DFT results

In the lab, CaSnO3 (R-3) shows a volume of 13.29 Å³/atom (diffraction). At the LDA level, ilmenite-type calcium metastannate shows a volume per atom of 13.0 A^3/atom.